DFT results

When Y2NbN3 (P63/mmc) is calculated with r²SCAN, the density is 6.70 g/cm³, the energy above competing phases is 37 meV/atom and the cohesive energy is 6.55 eV/atom.
We ran HSE on LiAlF4 (P21/c) and found that its theoretical least direct gap is 10.28 eV.
We ran r2SCAN+U on Ba2CuMoO6 (Cmc21) and found that its density is 6.46 g/cm³ and its energy above competing phases is 24 meV/atom.
When ordered AgGaTe1.5Se0.5 (C2) is calculated with strained cells' levels (r2SCAN, without spin-orbit coupling), the electrons' deformation potential is 6.1 eV.
We ran r²SCAN on Pb2Re2O9 (P-1) and found that its formation energy is -1.66 eV per atom.
We ran r2SCAN+U on Ba4SrFeTa2O12 (Cm) and found that its volume is 15.1 Å³ per atom.
When MgZn2Al3Sb3Te3 (P21) is calculated with r2SCANh, the theoretical least direct gap is 2.41 eV, the density is 4.58 g/cm³ and the energy above competing phases is 28 meV/atom.
We ran Boltzmann equation in the hybrid HSE06+D3 on WSeS (P-6m2) (temperature: 300) (remark: relaxed again to a volume 9% smaller than its try's) and found that its mean lattice thermal conductivity at 300 K by the Boltzmann equation in HSE06 is 78.31 W/(m K), its lattice thermal conductivity in its worst direction at 300 K by the Boltzmann equation in HSE06 is 3.73 W/(m K), its ratio of the best direction's lattice thermal conductivity to the worst's at 300 K by the Boltzmann equation in HSE06 is 31.00, its mean width of the phonons, as a share of their frequency, at 300 K by the Boltzmann equation in HSE06 is 0.10 % and its share of the lattice thermal conductivity that is tunnelling between modes at 300 K by the Boltzmann equation in HSE06 is 0.00 %.
When PdAgAu2 (P4/mmm) (spin-orbit: if heavy) is calculated with the Boltzmann equation for a metal (on r2SCAN's electron-phonon coupling, with PBEsol's spin-orbit correction), the phonon-limited resistivity at 300 K in r2SCAN, with any correction for spin-orbit coupling is 2.81 μΩ cm, the phonon-limited resistivity at 300 K along the best direction in r2SCAN, with any correction for spin-orbit coupling is 2.64 μΩ cm, the ratio of the highest to the lowest resistivity by direction in r2SCAN, with any correction for spin-orbit coupling is 1.23, the mean free path of electrons at 300 K in r2SCAN, with any correction for spin-orbit coupling is 41.2 nm and the Drude lifetime of the electrons at 300 K is 37.5 fs.
We ran r²SCAN on CsTi4Ge2Si2Te4 (Cmmm) and found that its net magnetic moment is 0.00 μB per atom.
When rhombohedral MoS2 (temperature: 300) is calculated with r2SCAN+D4, the lattice thermal conductivity along c at 300 K by the Boltzmann equation in r2SCAN is 2.67 W/(m K). In the lab, MoS2 (P63/mmc) shows a thermal conductivity of 4.75 W/(m K) (along c, 295 K, time-domain thermoreflectance).
When CaMgSi (Pnma) is calculated with r²SCAN, the theoretical least direct gap is 0.18 eV. When it is measured, the band gap is 0.26 eV (photoemission).